Computed values

formula & space group & case & functional & V/N [Å³ per atom] & experimental value \\
\hline
TaNbAsP & Imm2, no. 44 & +0.8% uniaxial deformation along [010] & PET-OMat-S (machine-learned potential) & 16.9 & - \\
TaVN2 & P3m1 & - & PET-OMAD-S (machine-learned potential) & 11.5 & - \\
Bi2RuFeO6 & R3 & +1.6% biaxial strain in the (0001) plane & MACE-MPA-0 (machine-learned potential) & 13.3 & - \\
4H-SiC & P63mc & -0.8% biaxial strain in the (11-20) plane & PET-OMAD-S (machine-learned potential) & 10.2 & unstrained SiC (R3m): volume 10.33 Å³/atom (diffraction) \\
Pb2HfSnO6 & Fm-3m, no. 225 & - & MACE-MPA-0 (machine-learned potential) & 14.2 & - \\
Ruddlesden-Popper Sr2HfO4 & - & - & PET-OMat-S (machine-learned potential) & 15.5 & - \\
In5AlSb6 & Cm, no. 8 & - & MACE-MPA-0 (machine-learned potential) & 35.0 & - \\
LuScGa2O6 & P-3m1, no. 164 & - & DFT-PBEsol & 11.3 & - \\